[HSE06+D3(BJ)] orthorhombic I1 P1 Zn1 (space group Cmcm) (remark: doubtful): theoretical band gap = 0.2 eV
[r2SCAN meta-GGA] monoclinic As3 Be2 P1 Sn2 (space group C2), +3% biaxial strain in the (001) plane: energy relative to the unstrained cell = 16.58 meV/atom, mean in-plane stress, positive in tension = 3.936 GPa
[HSE12s] rhombohedral Al2 Ca3 Se6 (space group R3): theoretical band gap = 2.5 eV
[HSE06 hybrid DFT] rhombohedral Mo1 Se4 W1 (space group R3m): theoretical smallest direct gap = 1.686 eV; vs measured: Mo1 Se4 W1 (alloy, P63/mmc): smallest direct gap = 1.56 eV (optical absorption at room temperature)
[PET-MAD-S 1.6 (machine-learned potential)] trigonal Pb2 Se3 Sr1 (space group P-3m1) (remark: without LO-TO splitting): highest zone-center phonon frequency = 166 cm-1
[TPSS] ScZn5 (space group F-43m) (remark: doubtful: it includes the strain energy of another functional's geometry): formation energy = -0.1 eV/atom
[r2SCAN+rVV10] trigonal S1 Se1 Te2 Zr2 (space group P3m1): lattice constant a = 3.862 Å, lattice constant c = 12.85 Å, density = 5.489 g/cm³, mean distance to the nearest neighbour = 2.720 Å, shortest distance from Te to its first shell of neighbours = 2.908 Å, longest distance from Te to its first shell of neighbours = 2.920 Å
[optB88-vdW] monoclinic Pb7 S2 Se2 Te3 (space group C2/m): volume = 32 Å³/atom
[HSE12s] rhombohedral Al1 B1 Ga2 P4 (space group R3m), -0.75% biaxial strain in the (11-20) plane: theoretical smallest direct gap = 1.612 eV
[r2SCAN meta-GGA] rhombohedral Mg1 O3 Si1 (space group R32): lattice constant a = 4.836 Å, lattice constant c = 12.78 Å, density = 3.864 g/cm³, mean distance to the nearest neighbour = 1.836 Å; vs measured: Mg1 O3 Si1 (enstatite, Pbca): density = 3190 kg/m³
[LDA (VWN)] TaMoRh6 (space group P-6m2): density of states within about 0.2 eV of the Fermi level = 0.724 states/eV per atom
[LC-ωPBE] cubic Eu2 Fe1 H6 (space group Fm-3m): largest spin moment on one atom = 6.857 μB